Relaxed structures from a DFT study of Si (Fd-3m) with Mg on 3.12% of the Si sites (1.5×10²¹ cm⁻³); periodic array of neutral dopants, at the undoped r2SCAN lattice

They can include metastable forms, forms that only their symmetry keeps from distorting, and reference structures, such as a clean host or a free molecule. Many lattices were held, and may come from another functional.

A doped cell (MgSi31, net moment 0.9 μB), relaxed in r2SCAN on the undoped crystal's lattice:
{"group": "I-43m", "cell": {"a": 10.889}, "sites": [["Mg", "2a", 0, 0, 0], ["Si", "6b", 0, 0, 0.5], ["Si", "8c", 0.1352, 0.1352, 0.8648], ["Si", "24g", 0, 0.252, 0.252], ["Si", "24g", 0.1236, 0.1236, 0.3752]]}
